Compound & Space group & System & Theory & Remark & Result & lab value \\
\hline
Al₃GaO₆ & R3, rhombohedral & - & HSE06@PBE & - & computed largest energy gap near the Fermi level 6.312 eV; computed gap between the highest occupied and lowest unoccupied levels 6.312 eV & Al3GaO6 (alloy, R-3c): band gap = 7.88 eV (film, XPS energy-loss onset) \\
Mg₃MnO₄ & C2/m, monoclinic & neutral missing oxygen atom (next to 5 Mg and 1 Mn), 32-atom cell & PBEsol0 & - & computed largest energy gap near the Fermi level 3.167 eV; computed gap between the highest occupied and lowest unoccupied levels 3.167 eV; total magnetic moment per cell 0.000 μB; largest local magnetic moment (spin contribution) 4.202 μB & - \\
alpha-silicon nitride & - & sulfur on the nitrogen site (site 1 of 4), 1 in 16 & revPBE & - & computed largest energy gap near the Fermi level 3.368 eV; computed gap between the highest occupied and lowest unoccupied levels 0.153 eV & undoped Si3N4 (P31c): optical gap = 5.6 eV (powder, diffuse reflectance edge) \\
AsB₂Sb & R3m, rhombohedral & neutral missing arsenic atom, 28-atom cell & HSE06+D3(BJ) & doubtful & computed largest energy gap near the Fermi level 0.413 eV & - \\
CdGa2Se4 & C2 & Si substituting for Ga (site 2 of 2), under +1.5% of biaxial strain in the (110) plane, 10% Si & optB86b-vdW & - & computed largest energy gap near the Fermi level 1.136 eV; computed gap between the highest occupied and lowest unoccupied levels 0.000 eV & undoped CdGa2Se4 (defect chalcopyrite, I-4): band gap = 2.43 eV (298 K) \\
CoH₂O₂ & C2/m, monoclinic & - & HSEsol & doubtful & computed largest energy gap near the Fermi level 3.629 eV & - \\
Mg2SiO4 & Fd-3m & Sb substituting for Si, 1 in 4 & BLYP & - & computed largest energy gap near the Fermi level 2.094 eV; computed gap between the highest occupied and lowest unoccupied levels 0.000 eV & undoped Mg2SiO4 (forsterite, olivine, Pnma): band gap = 8.8 eV (approximate) \\
MgO₆Zn₅ & P31m, trigonal & chlorine on the oxygen site (site 2 of 3), 1 in 18 & PBE+D3(BJ) & - & computed largest energy gap near the Fermi level 1.350 eV; computed gap between the highest occupied and lowest unoccupied levels 0.000 eV & - \\